In the lab, ZnTe (P63mc) shows a band gap of 2.3 eV (nanostructure, micro-photoluminescence of single nanowires at room temperature). We ran TASK on Sn substituting for Zn in wurtzite ZnTe (P63mc) (1 in 18) and found that its calculated max. energy gap near EF is 1.445 eV and its calculated electronic gap between occupied and empty levels is 1.445 eV.